Simulation summary

| Crystal | Functional | Near-Fermi-level density of states (DOS, window half-width ≈ 0.4 eV) [states/eV per atom] | Degree of spin polarisation around EF [%] | Largest local spin magnetic moment μ_spin [μ_B] | observed |
|---|---|---|---|---|---|
| L21 TiCo2Sn | DFT-PBEsol | 0.525 | 11.85 | 1.011 | ordered moment = 1.03 μB (for Co, Moment per Co) |